Q: What does Tersoff (force field) give for ordered Ge$_{0.25}$Si$_{0.75}$ (space group R3m) (biaxially strained by +2.4% in the (0001) plane, cell otherwise fixed) (remark: without LO-TO splitting)?
A: The highest Γ-point phonon frequency is 488 1/cm.
When Ge0.25Si0.75 (diamond-type random alloy, Fd-3m) is measured, the highest zone-centre phonon is 502 cm⁻¹ (film, 300 K, Raman scattering).

Task: estimate the MACE-MPA-0 (machine-learned potential) result for InAlO$_3$ (space group R3) ((0001) plane strained biaxially by -1%).
Answer: volume 11.4 A^3/atom

Task: estimate the r²SCAN result for a sheet of TaSe2 (+0.75% uniaxial strain along a shortest lattice vector).
Answer: WF 5.55 eV

Q: What does PBE give for ordered InP$_{0.25}$As$_{0.5}$Sb$_{0.25}$ (space group R3m) ((0001) plane strained biaxially by -1.5%)?
A: The a-axis length is 4.346 Å, the unit cell dimension c is 43.73 Å, the D$_{calc}$ is 5.304 g/cc, the average distance from each atom to its closest neighbor is 2.653 Å, the distance from phosphorus to the closest atom in its first coordination shell is 2.573 Å and the maximum distance from P to its first-shell neighbors is 2.632 Å.

Task: estimate the PBE result for Zr$_3$PtNi$_2$Ga$_3$ (space group P-62c).
Answer: max. atomic spin moment m$_s$ 0.000 Bohr magnetons

Task: estimate the PBE result for LiInSeTe (space group I2$_1$2$_1$2$_1$).
Answer: maximum distance from Li to its first-shell neighbors 2.773 Å

Q: What does PBEsol give for Co4GaGe3 (space group R3) (+1% biaxial strain in the (11-20) plane)?
A: The volume is 12.2 A^3/atom.

Task: estimate the PBE+D3(BJ) result for Hf$_2$ZrSe$_4$Te$_2$ (space group C2/m) ((100) plane strained biaxially by +4.5%).
Answer: a-axis length 14.24 Å, unit cell dimension b 3.939 Å, unit cell dimension c 9.409 Å, D$_{calc}$ 6.755 g/cc, average distance from each atom to its closest neighbor 2.714 Å and distance from selenium to the closest atom in its first coordination shell 2.655 Å

Task: estimate the SevenNet-l3i5+D3(BJ) (machine-learned potential) result for ZnSiO3 (space group Imm2) (+2.4% uniaxial strain along [100], other dimensions held).
Answer: energy relative to the unstrained structure 6.110 meV per atom and applied uniaxial stress (σ > 0 for tension) 9.023 GPa

Task: estimate the LDA result for AgBiF$_4$ (space group R-3m).
Answer: frequency of the lowest Γ-point optical mode (negative values denote imaginary frequencies) 45.51 1/cm, mean electronic dielectric constant ε$_∞$ 3.551, orientationally averaged refractive index in the long-wavelength limit 1.885 and refractive index difference n$_e$ − n$_o$ 0.070

Q: What does r²SCAN give for Na$_2$Mn$_2$AsBi (space group P4mm)?
A: The magnetic moment is 1.42 μB/atom.

Q: What does PBE give for Na3As-type Na$_3$Sb ((0001) plane strained biaxially by +0.8%)?
A: The volume is 30.3 A^3/atom.
Experimentally, unstrained Na3Sb (P63/mmc) has a volume of 29.48 Å³/atom (diffraction).

Q: What does PBE give for PbPd3S4 (space group Pmmm)?
A: The volume is 22.3 A^3/atom.

Q: What does PBE give for Cu2ZnSnS4 (space group I-42m) (-0.8% biaxial strain in the (001) plane)?
A: The volume is 20.4 A^3/atom.
When unstrained Cu2ZnSnS4 (I-4) is measured, the volume is 20.02 Å³/atom (293 K, diffraction).

Task: estimate the PBEsol result for WSnS$_4$ (space group Cmmm) (under 3 GPa pressure).
Answer: volume 20.2 A^3/atom

Q: What does HSE06 give for LaIn$_2$BO$_6$ (space group R32) (using the LaGa$_2$BO$_6$ cell parameters)?
A: The calculated min. direct gap is 3.089 eV.

Task: estimate the r2SCAN+rVV10 result for CuCrTe$_2$ (space group P-4m2) (+2% uniaxial strain parallel to [100]).
Answer: magnetic moment 0.75 μB/atom

Q: What does PET-MAD-S 1.6 (machine-learned potential) give for RhPt (space group R-3m) (+0.8% biaxial strain in the (0001) plane)?
A: The volume is 14.7 A^3/atom.

Q: What does PBEsol give for NbTiO$_4$ (space group P4/mmm) (+1.6% uniaxial strain parallel to [001])?
A: The mean transverse normal strain is -0.285 %.

Task: estimate the MACE-MPA-0 (machine-learned potential) result for Zr2GeSiO8 (space group Cmm2).
Answer: volume 11.0 A^3/atom

Task: estimate the rev-vdW-DF2 result for SrSnO$_2$ (space group P4mm).
Answer: CBM effective mass 0.39 m0

Task: estimate the PBEsol result for CoPt$_3$Ni$_2$ (space group P2/m).
Answer: volume 12.9 A^3/atom

Task: estimate the LDA result for ZrPtS$_2$Se$_2$ (space group P2/m) (remark: doubtful: the gap is so narrow that the bands may be inverted).
Answer: CBM effective mass 0.42 m0

Task: estimate the PET-OMat-S (machine-learned potential) result for HfZrO4 (space group Cmmm) (+1.5% biaxial strain in the (001) plane).
Answer: volume 13.2 A^3/atom